Computed values

Within HSEsol, In<sub>7</sub>N<sub>3</sub>As<sub>3</sub>Sb (Imm2) (-2.4% uniaxial strain along [001]) is found to have a volume of 22 Å³/atom.
Ba<sub>3</sub>Sc<sub>4</sub>O<sub>9</sub> (R-3) was studied in PBEsol, where its volume equals 14 Å³/atom.
InGaNAs (Pmc21) was studied in PBEsol, where its volume equals 19 Å³/atom.
Within vdW-DF-cx, B2 RuSi is found to have a volume of 13 Å³/atom.
Within PET-OMAD-S (machine-learned potential), MgCu<sub>2</sub>GeTe<sub>2</sub>Se<sub>2</sub> (Fmm2) is found to have a volume of 25 Å³/atom.
Within LDA, Mg<sub>2</sub>HgZn<sub>2</sub>Te<sub>5</sub> (R3m) (at 0.5 GPa) is found to have a volume of 31 Å³/atom.
Within PET-OMat-S (machine-learned potential), B<sub>2</sub>AsP (R3m) (2 + 2 superlattice) is found to have a volume of 13 Å³/atom.
In experiments on unstrained Nb3B4 (Immm), the volume is 10.97 Å³/atom (diffraction). Within optB88-vdW, Nb<sub>3</sub>B<sub>4</sub> (Immm) (-2.4% biaxial strain in the (100) plane) is found to have a volume of 10 Å³/atom.
Ba2Ag2Se3 (C2/m) was studied in HSE06, where its volume equals 29 Å³/atom.
Within vdW-DF3-opt2, VAl<sub>2</sub>W<sub>3</sub> (P4/mmm) is found to have a volume of 15 Å³/atom.
Within r2SCAN, ZnCdHgAsI<sub>3</sub> (Pm) is found to have a volume of 37 Å³/atom.
BaCaPdO<sub>4</sub> (P2/m) was studied in r2SCAN, where its volume equals 17 Å³/atom.
Experiment gives MgIn2S4 (Fd-3m) a volume of 21.80 Å³/atom (diffraction). Within TM, MgIn<sub>2</sub>S<sub>4</sub> (P-42m) is found to have a volume of 24 Å³/atom.
Ge<sub>5</sub>SSe<sub>2</sub>Te<sub>2</sub> (R3m) (+1% biaxial strain in the (0001) plane) was studied in PBEsol, where its volume equals 23 Å³/atom.
InSnSb (P3m1) (-1.5% uniaxial strain along [0001]) was studied in SevenNet-0 (machine-learned potential), where its volume equals 30 Å³/atom.
MgZn2In2O6 (R3m) was studied in optB88-vdW, where its volume equals 13 Å³/atom.
In experiments on BiNbO4 (P-1), the volume is 13.55 Å³/atom (diffraction). Within SevenNet-0 (machine-learned potential), BiNbO<sub>4</sub> (Cmc2<sub>1</sub>) is found to have a volume of 15 Å³/atom.
K<sub>3</sub>LiO<sub>2</sub> (Pn-3m) was studied in HSE06, where its volume equals 19 Å³/atom.
Within PBEsol, MgZrSb (P4/nmm) is found to have a volume of 23 Å³/atom.
Ni<sub>4</sub>In<sub>5</sub>Sn<sub>3</sub> (P-43m) was studied in OFR2, where its volume equals 19 Å³/atom.
In the lab, PbO (P4/nmm) shows a volume of 19.83 Å³/atom (295 K, diffraction). Within LDA, PbO (P6<sub>3</sub>/mmc) is found to have a volume of 16 Å³/atom.
Within PET-OMAD-S (machine-learned potential), Li2PdGa (F-43m) is found to have a volume of 14 Å³/atom.
In the lab, unstrained LaNi2P2 (I4/mmm) shows a volume of 15.47 Å³/atom (diffraction). LaNi<sub>2</sub>P<sub>2</sub> (I4/mmm) (+2% biaxial strain in the (001) plane) was studied in r²SCAN+SOC, where its volume equals 16 Å³/atom.
In the lab, Zn2TiO4 (P4322) shows a volume of 10.81 Å³/atom (diffraction). Within LDA, Zn2TiO4 (Fd-3m) is found to have a volume of 10 Å³/atom.
Within PBEsol, Ba<sub>2</sub>YLuO<sub>5</sub> (P1) is found to have a volume of 18 Å³/atom.
Within SevenNet-l3i5 (machine-learned potential), Hf2CB (I41/amd) is found to have a volume of 13 Å³/atom.
As measured, SrO2 (I4/mmm) has a volume of 13.76 Å³/atom (diffraction). SrO<sub>2</sub> (I4/mmm) was studied in MACE-MPA-0+D3(BJ) (machine-learned potential), where its volume equals 14 Å³/atom.
In experiments on unstrained LaAlO3 (R-3c), the volume is 11.05 Å³/atom (diffraction). Within PET-MAD-S 1.6 (machine-learned potential), rhombohedral perovskite LaAlO<sub>3</sub> (-1% uniaxial strain along [11-20]) is found to have a volume of 11 Å³/atom.
Within PBEsol, PtAg<sub>5</sub> (P2/m) is found to have a volume of 16 Å³/atom.
YZrSb (I4/mmm) was studied in r²SCAN+rVV10, where its volume equals 25 Å³/atom.
Within rVV10, ZrSn<sub>2</sub>SSe<sub>5</sub> (P3m1) is found to have a volume of 26 Å³/atom.
TaF<sub>4</sub> (I4/mmm) (-1% biaxial strain in the (001) plane) was studied in r²SCAN+D3(BJ), where its volume equals 13 Å³/atom.